LAK run on antiperovskite Sc3InN (Pm-3m), at 4.5 GPa finished: volume per atom = 17.7 Å3/atom [expt.: Sc3InN (Pm-3m) at ambient pressure: volume 17.60 Å³/atom (diffraction)]
HSE run on AuAlSiSe4 (I-4) finished: crystallographic density Dx = 5.542 g/cm^3, mean distance to the closest neighbouring atom = 2.356 Å, unit cell dimension a = 5.699 Å, c-axis lattice parameter = 10.48 Å, ⟨d⟩ from the Au site to its 4 NNs = 2.618 Å
AM05 run on Au1 Pd1 (No. 166) finished: volume per atom = 15.7 Å3/atom
GGA-PBEsol run on Au5 Ba2 P1 Sb2 (No. 115) finished: volume per atom = 24.8 Å3/atom